How well do first-principles methods describe Ca4Al6WO16 (I-43m)?

Volume: calculated: r²SCANh 15.13 Å³/atom; LDA 14.72 Å³/atom; MS2 15.21 Å³/atom; r²SCAN 15.2 Å³/atom; optB86b-vdW 15.31 Å³/atom; PBE0 15.25 Å³/atom; GGA-PBEsol 15.22 Å³/atom; revTPSS 15.45 Å³/atom; optB88-vdW 15.35 Å³/atom; HSE06 15.27 Å³/atom; r²SCAN0 15.01 Å³/atom; vdW-DF3-opt2 15.29 Å³/atom; LAK 15.29 Å³/atom; GGA-PBE 15.63 Å³/atom | lab: 14.85 Å³/atom (diffraction)
Lattice constant a: calculated: r²SCAN 9.358 Å; LDA 9.263 Å; MS2 9.364 Å; rev-vdW-DF2 9.397 Å; GGA-PBE 9.451 Å; optB86b-vdW 9.386 Å; PBE0 9.374 Å; GGA-PBEsol 9.367 Å; r²SCANh 9.348 Å; vdW-DF2 9.507 Å; revPBE 9.524 Å; LAK 9.381 Å; HSE06 9.377 Å; revTPSS 9.414 Å | lab: 9.29 Å (diffraction)